compound	space group	case	functional	remark	result	experiment
L12 SnPt3	-	at 2 GPa	PBE	-	mean atomic volume 16.5 Å³ per atom	SnPt3 (Pm-3m) at ambient pressure: volume = 16.00 Å³/atom (diffraction)
ordered InP0.8As0.2	I-4m2, No. 119	-1.5% biaxial strain in the (001) plane	PBE+D4	-	calculated minimum direct band gap 0.347 eV	-
NiY	Pm-3m, No. 221	-	PBEsol	-	mean atomic volume 18.5 Å³ per atom	NiY (Pnma): volume = 20.34 Å³/atom (diffraction)
LiAg2	Fd-3m	+2% biaxial strain in the (001) plane	MACE-MPA-0 (machine-learned potential)	-	E_strained − E_unstrained 2.637 meV/atom; average in-plane stress (σxx + σyy)/2 (tensile > 0) 0.993 GPa	-
In2PtLi	Fm-3m, No. 225	-	PBE	-	mean atomic volume 18.3 Å³ per atom	-
CuMg2	P6222, No. 180	-	PBE	-	electronic DOS in a window of about ±0.4 eV centered on the Fermi energy 0.320 states/eV per atom	-
Al3Hf3C5	P63/mmc, No. 194	-	PBEsol	-	volumetric mass density 8.647 g/cm3; average distance from each atom to its closest neighbor 2.126 Å; unit-cell edge length a 3.314 Å; lattice parameter c 27.32 Å; mean distance between the hafnium site and the 6 closest atoms 2.353 Å	-
wurtzite SiGe	P63mc	+1.5% biaxial strain in the (0001) plane	revPBE	doubtful: the gap is so narrow that the bands may be inverted	average electron effective mass 0.13 m₀	-
osbornite (TiN)	-	+1.2% biaxial strain in the (001) plane	PBE	-	volumetric mass density 5.258 g/cm3; average distance from each atom to its closest neighbor 2.113 Å; smallest first-neighbour distance of titanium 2.113 Å; longest center-to-vertex distance in the Ti coordination polyhedron 2.150 Å; out-of-plane strain normal to (001) -0.543 %	unstrained TiN (cubic, Fm-3m): density = 5.44 g/cm³ (theoretical (X-ray) density)
ordered Ta0.5Nb0.5N	P-6m2, No. 187	+3.6% uniaxial strain along [1-100]	WC	-	mean atomic volume 11.0 Å³ per atom	-
AgSbS2	Pmmm, No. 47	-	PBE	doubtful: it includes the strain energy of another functional's geometry	formation enthalpy 0.01 eV atom⁻¹	AgSbS2 (phase not stated): formation enthalpy = -103 kJ/mol (298 K, EMF)
AlYO3	P3m1, No. 156	-	r2SCAN+rVV10	-	orientationally averaged effective hole mass (harmonic average) 1.302 m₀	-
BiSb3Zr4O14	R-3m, No. 166	-	PW91	-	average electron effective mass 0.55 m₀	-
AlGaS3	R-3, No. 148	-	LDA	-	c13 59.73 GPa; c33 174.6 GPa; c44 32.65 GPa; polycrystalline Poisson's ratio ν (Hill average) 0.321; polycrystalline P-wave velocity 6.546 km/s; transverse sound velocity vt of the polycrystalline aggregate 3.364 km/s	-
Hf3TiN4	Pm-3m	+0.5% uniaxial strain along [111]	AM05	-	electronic DOS in a window of about ±0.2 eV centered on the Fermi energy 0.383 states/eV per atom	-
YAs	Fm-3m, No. 225	on the lattice of YSb	PBE	-	average distance from each atom to its closest neighbor 3.102 Å; mean distance between the arsenic site and the 6 closest atoms 3.102 Å	-